Compound; Symmetry; Case; Method; Remark; Magnetic moment [μB/atom]; lab value
Co2NBr; P3m1; -; DFT-PBE; doubtful; 0.25; -
TiSe2; Fm-3m; at a pressure of 2 GPa; HSEsol; -; 0.04; -
NaPbV2F9; C2/c; -; DFT (r2SCAN); -; 0.31; -
κ-carbide Fe3AlC; -; -; DFT-PBE; -; 0.58; -
NaNiO2; P-1; -; r2SCANh; -; 0.00; -
MoSn2Se6; C2/m; -; HSEsol; not the ground state; 0.17; -
MnPt4; I4/mmm; -; DFT (LDA); -; 0.74; -
YFe3GaBi; P-6m2; in the unit cell of YRu3GaBi; DFT-PBEsol; doubtful; 1.06; -
MgNi6O8; P-1; -; DFT (r2SCAN); -; 0.13; -
VMnAl2B2; Amm2; +2% biaxial strain in the (001) plane; DFT-PBEsol; -; 0.15; -
MnZnOS; P3m1; uniaxial strain ε = -2.25% along [0001]; TASK; -; 1.25; -
CoBr2; P-3m1; antiferromagnetic order between adjacent (0001) planes; rev-vdW-DF2; -; 0.00; -
kalininite (ZnCr2S4); -; uniaxial strain ε = -0.5% along [001]; DFT (r2SCAN); -; 0.86; unstrained ZnCr2S4 (Fd-3m): saturation moment per atom = 0.8571 μB (single crystal, in a saturating field, 1.5 K, pulsed-field magnetisation)
Cr3NaN; P-4m2; -; DFT (LDA); -; 0.00; -
Mn2Ag4GaSi; R-3m; -; DFT-PBE; -; 1.01; -
Co; Fm-3m; -1.5% uniaxial strain along [110], other dimensions held; DFT-PBEsol; -; 1.60; unstrained Co (fcc, Fm-3m): saturation moment per atom = 1.74 μB (saturation magnetization)
Mn2PdZn; P4/mmm; biaxially strained by +1.2% in the (001) plane; AM05; not the ground state; 1.94; -
SrMn2As2; P-3m1; -; DFT-PBEsol; not the ground state; 0.92; -
Mo3ReS5Se3; P3m1; biaxially strained by +1.6% in the (0001) plane; hybrid DFT (HSE06); doubtful: the k-mesh, or the interpolation on it, may be too coarse; 0.06; -
RbCuVF5; Imma; -; DFT (r2SCAN); -; 0.25; -
LaSbFe2O6; R32; -; DFT-PBEsol; -; 0.60; -
Ti3Co3GeSi2; P-62m; -; WC; -; 0.00; -
Fe; Fm-3m; moments aligned ferromagnetically; DFT-PBEsol; doubtful; 0.09; Fe (Im-3m): saturation moment per atom = 2.2 μB (bulk)
Mn3Ag2GaO8; P2/c; -; DFT (r2SCAN); -; 0.71; -
Sr2NiGaF9; P2_1; -; DFT (r2SCAN); -; 0.15; -
Mn2BiGaO5; P6_3/mmc; -; PBE+U; -; 0.00; -
NbZr2TiO8; C2/m; -; DFT-PBEsol; -; 0.06; -
OsMnO4; Cmmm; -; RPBE; doubtful: it relaxed to a cell whose proportions differ from the given one's by over 8%; 0.41; -
VPt3; Pm-3m; biaxially strained by -0.5% in the (111) plane; DFT (r2SCAN); -; 0.34; unstrained VPt3 (Cu3Au type, Pm-3m): saturation moment per atom = 0.0253 μB (atomically ordered)
WReS2Se2; P-6m2; -; SCAN; -; 0.10; -
TaVSe2Te2; P-6m2; in the unit cell of TaNbSe2Te2; DFT (LDA); -; 0.12; -
Sr3Ru2O7; I4/mmm; -4.5% uniaxial strain along [110], other dimensions held; DFT-PBEsol; doubtful; 0.13; -